Computed values

tetragonal BaPb3Sb2O in I4mm / r2SCAN / directionally averaged hole effective mass (harmonic mean) 0.188 m_0 / frequency of the highest optical mode at Γ in the computed cell 268.4 cm-1
LiSr2AgO4 in P4/mmm, +3% uniaxial strain along [001] / PBEsol / strain energy per atom 5.484 meV per atom / σ_uniaxial (tensile > 0) 4.518 GPa
rhombohedral ordered Mg0.5Zn0.5O in R-3m, +3.6% shear strain between [0001] and [11-20] / rigid-ion Morse (force field) / strain energy per atom 3.874 meV per atom / shear component of the stress tensor 3.719 GPa
TaNb2Sb3 in I41md / PBEsol (remark: without LO-TO splitting) / highest Γ-point phonon frequency 244 cm-1
orthorhombic In5GaP4Sb2 in C222, -0.5% uniaxial strain along [010] / MACE-MPA-0 (machine-learned potential) (remark: without LO-TO splitting) / highest Γ-point phonon frequency 307 cm-1
tetragonal ZnMnSn in P4/nmm, on the lattice of MgMnSn / TM / density of electronic states g(E) within roughly 0.2 eV on either side of the Fermi level 0.669 states/eV per atom / spin polarization P close to the Fermi level -46.40 % / largest local magnetic moment (spin contribution) 3.677 μ_B
orthorhombic AgCd2GaS4 in Pmn2_1 / MACE-MPA-0 (machine-learned potential) (remark: without LO-TO splitting) / highest Γ-point phonon frequency 316 cm-1
HfSTe in R-3m / HSE06+D3(BJ) / ΔEf -1.4 eV atom⁻¹
Pb2CdSSe2 in P-3m1 / PBEsol / electron band mass 0.13 m_0
hexagonal ordered Si0.5Sn0.5 in P6_3mc, +2% biaxial strain in the (0001) plane / r²SCANh / computed band gap 0.7 eV
cubic Zr3Si in Pm-3n / HSE06 / computed band gap 0.0 eV [lab value: Zr3Si (Ti3P type, P42/n): band gap = 0 eV (a metal, no gap)]
cubic Na2LiPb in F-43m / PBEsol (remark: without LO-TO splitting) / highest Γ-point phonon frequency 229 cm-1
tetragonal CuAl in P4_2/mmc / PET-OMAD-S (machine-learned potential) / volume per atom 13 Å³ per atom [lab value: CuAl (C2/m): volume = 14.03 Å³/atom (diffraction)]
hexagonal Au3Zn in P6_3/mmc / r²SCAN+rVV10 / density of electronic states g(E) within roughly 0.2 eV on either side of the Fermi level 0.274 states/eV per atom
Mg2Cd3S5 in R-3m / PBEsol / volume per atom 19 Å³ per atom
tetragonal ZrIr2As2 in I4/mmm / HSE06 (remark: without LO-TO splitting) / highest Γ-point phonon frequency 300 cm-1
triclinic Cd2Zn4SeS5 in P1, +3% uniaxial strain along [001], other dimensions held / PBEsol / strain energy per atom 6.667 meV per atom / σ_uniaxial (tensile > 0) 3.276 GPa
tetragonal YTiPt in P4/nmm / LDA / volume per atom 20 Å³ per atom
trigonal CoPdAg2In in P3m1, +2.4% biaxial strain in the (0001) plane, other dimensions held / TASK / net magnetization 0.4 Bohr magnetons per atom
orthorhombic MnPd2PtO6 in Cmmm / PET-OMat-S (machine-learned potential) / volume per atom 12 Å³ per atom
tetragonal Li2ScGaS4 in I-4 / r²SCAN+D3(BJ)-ATM (remark: without LO-TO splitting) / highest Γ-point phonon frequency 374 cm-1
hexagonal InSbO2 in P6_3/mmc / rev-vdW-DF2 / ΔEf -1.3 eV atom⁻¹
monoclinic CuHg2GaTe3S in Cm / r2SCAN / volume per atom 29 Å³ per atom
Cu2GaAlS4 in I-42m / LDA / volume per atom 18 Å³ per atom